DFT results

r2SCAN+U and HSE06 run on CaCrLaO6Sn (space group Pc, No. 7) finished: optical permittivity ε_opt = 4.26, phonon contribution to the static permittivity = 13.4, n = 2.06, birefringence Δn = 0.013, sub-bandgap reflectance = 0.121, electronic polarisability = 15.2 Å³ per formula unit
r2SCAN and r2SCAN+rVV10 run on cubic rubidium hexabromostannate (remark: has imaginary modes) finished: optical permittivity ε_opt = 3.36, phonon contribution to the static permittivity = 3.48, n = 1.83, birefringence Δn = 0.000, sub-bandgap reflectance = 0.086, electronic polarisability = 31.2 Å³ per formula unit
HSE06 run on Ca2MnNb2O8 (space group C2/c, No. 15) finished: optical permittivity ε_opt = 4.10, n = 2.03, birefringence Δn = 0.108, sub-bandgap reflectance = 0.115, electronic polarisability = 19.8 Å³ per formula unit
HSE06 run on Cl2LiRb (space group Cmcm, No. 63) finished: optical permittivity ε_opt = 2.39, n = 1.55, birefringence Δn = 0.005, sub-bandgap reflectance = 0.046, electronic polarisability = 7.89 Å³ per formula unit
r2SCAN run on NaY(CO3)F2 (space group Pnma) finished: optical permittivity ε_opt = 2.45, phonon contribution to the static permittivity = 4.72, n = 1.56, birefringence Δn = 0.177, sub-bandgap reflectance = 0.048, electronic polarisability = 7.80 Å³ per formula unit; vs expt.: refractive index = 1.543 (at 589 nm, middle principal value)
HSE06 run on BaGe7P12 (space group R-3, No. 148) finished: optical permittivity ε_opt = 10.6, n = 3.26, birefringence Δn = 0.250, sub-bandgap reflectance = 0.282, electronic polarisability = 79.5 Å³ per formula unit
r2SCAN run on AlO6Y3 (space group R-3, No. 148) finished: optical permittivity ε_opt = 3.67, phonon contribution to the static permittivity = 8.47, n = 1.92, birefringence Δn = 0.013, sub-bandgap reflectance = 0.099, electronic polarisability = 14.7 Å³ per formula unit
r2SCAN and r2SCAN+rVV10 run on MoSeTe3W (space group P3m1, No. 156) finished: optical permittivity ε_opt = 14.5, phonon contribution to the static permittivity = 0.80, n = 3.81, birefringence Δn = 1.394, sub-bandgap reflectance = 0.341, electronic polarisability = 28.5 Å³ per formula unit
HSE06 run on HgCr2S4 (mercury chromium sulfide) (space group Fd-3m, No. 227) finished: optical permittivity ε_opt = 8.37, n = 2.89, birefringence Δn = 0.000, sub-bandgap reflectance = 0.236, electronic polarisability = 23.1 Å³ per formula unit; vs expt.: electronic permittivity = 8.5 (far-infrared spectra)
r2SCAN and r2SCAN+rVV10 run on K2C6O4Br2·2H2O (space group P21/c) finished: optical permittivity ε_opt = 3.09, phonon contribution to the static permittivity = 2.71, n = 1.76, birefringence Δn = 0.209, sub-bandgap reflectance = 0.076, electronic polarisability = 25.3 Å³ per formula unit
HSE06 run on C2H6N4O4PRb (space group Fdd2, No. 43) finished: optical permittivity ε_opt = 2.49, n = 1.58, birefringence Δn = 0.114, sub-bandgap reflectance = 0.050, electronic polarisability = 14.6 Å³ per formula unit
HSE06 run on CuMgO2 (space group Cmme, No. 67) finished: optical permittivity ε_opt = 4.70, n = 2.17, birefringence Δn = 0.237, sub-bandgap reflectance = 0.136, electronic polarisability = 4.97 Å³ per formula unit
r2SCAN run on BaLa2MgO5 (space group Immm, No. 71) finished: optical permittivity ε_opt = 4.21, n = 2.05, birefringence Δn = 0.005, sub-bandgap reflectance = 0.119, electronic polarisability = 17.3 Å³ per formula unit, maximum polar-mode LO frequency ωLO = 723 cm^-1
r2SCAN and r2SCAN+rVV10 run on Al2As6Sr5 (space group Pbam, No. 55) finished: optical permittivity ε_opt = 8.90, phonon contribution to the static permittivity = 6.69, n = 2.98, birefringence Δn = 0.129, sub-bandgap reflectance = 0.248, electronic polarisability = 60.6 Å³ per formula unit
r2SCAN run on Ca3Si4Sr5 (space group Pm, No. 6) finished: optical permittivity ε_opt = 12.3, phonon contribution to the static permittivity = 12.6, n = 3.50, birefringence Δn = 0.064, sub-bandgap reflectance = 0.309, electronic polarisability = 70.2 Å³ per formula unit
HSE06 run on O8TlV3 (space group P2_1/m, No. 11) finished: optical permittivity ε_opt = 4.52, n = 2.13, birefringence Δn = 0.285, sub-bandgap reflectance = 0.130, electronic polarisability = 21.1 Å³ per formula unit
HSE06 run on InO8ScW2 (space group P-3m1, No. 164) finished: optical permittivity ε_opt = 3.26, n = 1.80, birefringence Δn = 0.071, sub-bandgap reflectance = 0.082, electronic polarisability = 22.1 Å³ per formula unit
r2SCAN and r2SCAN+rVV10 run on C4H6DyFO6 (space group C2/m) (remark: has imaginary modes) finished: optical permittivity ε_opt = 2.59, n = 1.61, birefringence Δn = 0.175, sub-bandgap reflectance = 0.055, electronic polarisability = 13.9 Å³ per formula unit, maximum polar-mode LO frequency ωLO = 3545 cm^-1
HSE06 run on LaNiIrO6 (space group P312) finished: optical permittivity ε_opt = 6.79, n = 2.61, birefringence Δn = 0.522, sub-bandgap reflectance = 0.198, electronic polarisability = 18.4 Å³ per formula unit
HSE06 run on Ba2Cl7Gd (space group P2_1/c, No. 14) finished: optical permittivity ε_opt = 3.13, n = 1.77, birefringence Δn = 0.022, sub-bandgap reflectance = 0.077, electronic polarisability = 27.5 Å³ per formula unit
HSE06 run on tetragonal yttrium pyrogermanate finished: optical permittivity ε_opt = 3.33, n = 1.82, birefringence Δn = 0.012, sub-bandgap reflectance = 0.085, electronic polarisability = 15.0 Å³ per formula unit; vs expt.: refractive index = 1.84
HSE06 run on defect chalcopyrite zinc thiogallate finished: optical permittivity ε_opt = 5.26, n = 2.29, birefringence Δn = 0.022, sub-bandgap reflectance = 0.154, electronic polarisability = 20.5 Å³ per formula unit
HSE06 run on AsF10Nb (space group P-1, No. 2) finished: optical permittivity ε_opt = 2.05, n = 1.43, birefringence Δn = 0.023, sub-bandgap reflectance = 0.031, electronic polarisability = 10.2 Å³ per formula unit
HSE06 run on LaGaO3 (lanthanum gallate) (space group Imma, No. 74) finished: optical permittivity ε_opt = 4.38, n = 2.09, birefringence Δn = 0.047, sub-bandgap reflectance = 0.125, electronic polarisability = 7.46 Å³ per formula unit
r2SCAN run on AuRhS2 (space group R-3m, No. 166) finished: optical permittivity ε_opt = 12.4, phonon contribution to the static permittivity = 0.38, n = 3.52, birefringence Δn = 0.217, sub-bandgap reflectance = 0.311, electronic polarisability = 14.3 Å³ per formula unit
r2SCAN+rVV10 and HSE06 run on Ag2ReCl6 (silver hexachlororhenate) (space group R-3, No. 148) finished: optical permittivity ε_opt = 4.14, n = 2.03, birefringence Δn = 0.050, sub-bandgap reflectance = 0.116, electronic polarisability = 24.7 Å³ per formula unit, maximum polar-mode LO frequency ωLO = 333 cm^-1
HSE06 run on CaF5Pt (space group C2/c, No. 15) finished: optical permittivity ε_opt = 2.72, n = 1.65, birefringence Δn = 0.341, sub-bandgap reflectance = 0.060, electronic polarisability = 9.68 Å³ per formula unit
r2SCAN and HSE06 run on Mg4MnS5 (space group C2/m, No. 12) finished: optical permittivity ε_opt = 5.30, phonon contribution to the static permittivity = 11.0, n = 2.30, birefringence Δn = 0.005, sub-bandgap reflectance = 0.156, electronic polarisability = 24.8 Å³ per formula unit
HSE06 run on AsFO4Sn (space group Pnma, No. 62) finished: optical permittivity ε_opt = 2.85, n = 1.69, birefringence Δn = 0.093, sub-bandgap reflectance = 0.065, electronic polarisability = 8.86 Å³ per formula unit
HSE06 run on As2BaCu2O8 (space group P2_1/c, No. 14) finished: optical permittivity ε_opt = 3.22, n = 1.80, birefringence Δn = 0.028, sub-bandgap reflectance = 0.081, electronic polarisability = 18.5 Å³ per formula unit
HSE06 run on cubic perovskite neodymium aluminate (space group Pm-3m, No. 221) finished: optical permittivity ε_opt = 4.19, n = 2.05, birefringence Δn = 0.000, sub-bandgap reflectance = 0.118, electronic polarisability = 6.47 Å³ per formula unit
HSE06 run on Ge2S5Sr (space group Fd-3m, No. 227) finished: optical permittivity ε_opt = 4.69, n = 2.17, birefringence Δn = 0.000, sub-bandgap reflectance = 0.136, electronic polarisability = 26.0 Å³ per formula unit